formula & space group & theory & remark & volume per atom [Å^3/atom] & experiment \\
\hline
Ba$_{3}$ScO (barium scandium oxide) & No. 221 & LAK & - & 37 & - \\
Sc3Ir2Co & P-3m1 & MACE-MPA-0 (machine-learned potential) & - & 16 & - \\
La$_{2}$Sc$_{2}$O$_{4}$SeS & No. 38 & r²SCAN & - & 18 & - \\
Mn$_{2}$CoRh$_{5}$Al$_{8}$ intermetallic & No. 139 & MACE-MPA-0 (machine-learned potential) & - & 13 & - \\
BaSi$_{2}$ (barium silicide) & No. 65 & r²SCAN & - & 25 & BaSi2 (P-3m1): volume = 25.20 Å³/atom (diffraction) \\
CaTi$_{2}$In$_{2}$Ga$_{2}$ intermetallic & No. 44 & HSE06 & - & 20 & - \\
Ga6Te4SeS & Cm & r²SCAN+D3(BJ) & - & 28 & - \\
Y$_{4}$CoCuS$_{2}$ (yttrium cobalt copper sulfide) & No. 6 & GGA-PBEsol & - & 20 & - \\
Ti$_{2}$V$_{4}$MoWSi$_{4}$ & No. 8 & GGA-PBEsol & - & 14 & - \\
SrMg2PtGe & I4mm & PET-MAD-S 1.6 (machine-learned potential) & - & 22 & - \\
Ba3EuTi4O10 & I4/mmm & r²SCAN & - & 14 & - \\
In$_{2}$GaS$_{4}$ (indium gallium sulfide) & No. 11 & BEEF-vdW & - & 23 & - \\
CuAgB$_{2}$S$_{4}$ & No. 82 & r²SCAN & - & 15 & - \\
ordered Pd$_{5}$Zn$_{0.75}$Cd$_{0.25}$ & No. 139 & GGA-PBEsol & - & 15 & - \\
BaMgInGa$_{3}$ intermetallic & No. 156 & GGA-PBEsol & - & 24 & - \\
Ni5Ru3 & Amm2 & MACE-MPA-0 (machine-learned potential) & - & 12 & - \\
Ge$_{3}$Si$_{6}$C & No. 160 & GGA-PBEsol & - & 19 & - \\
IrNi intermetallic & No. 141 & r²SCAN & - & 12 & - \\
CoNiSi$_{4}$ (cobalt nickel silicide) & No. 59 & PET-OMat-S (machine-learned potential) & - & 13 & - \\
MgSc3Ni2 & P4/mmm & r²SCAN+rVV10 & - & 18 & - \\
Ca2Mn3O8 & C2/m & HSE06 & not the ground state & 11 & volume = 11.53 Å³/atom (diffraction) \\
SrPtPoO$_{6}$ & No. 149 & HSE06 & - & 15 & - \\
Sc$_{3}$NiZn$_{2}$ intermetallic & No. 123 & MACE-MPA-0 (machine-learned potential) & - & 18 & - \\
Sr$_{4}$STe$_{2}$Se & No. 65 & HSE06 & - & 34 & - \\
CaMgSb$_{2}$ (calcium magnesium antimonide) & No. 59 & PET-OMAD-S (machine-learned potential) & - & 27 & - \\
SrCu3 & R-3m & GGA-PBEsol & - & 19 & - \\
orthorhombic Ti$_{3}$Sn & - & PET-MAD-S 1.6 (machine-learned potential) & - & 18 & - \\
La$_{2}$InGaO$_{6}$ (lanthanum indium gallium oxide) & No. 14 & r²SCAN & - & 13 & - \\
TiAuAl intermetallic & No. 107 & EAM (force field) & doubtful: it relaxed to a cell whose proportions differ from the given one's by over 8% & 18 & - \\
Pd$_{5}$SnTeSe & No. 65 & r²SCAN+D3(BJ) & - & 19 & - \\
Sc$_{2}$Cu$_{2}$Zn$_{3}$ intermetallic & No. 12 & GGA-PBEsol & - & 15 & - \\
Ru$_{5}$Co$_{3}$ intermetallic & No. 156 & GGA-PBEsol & - & 12 & - \\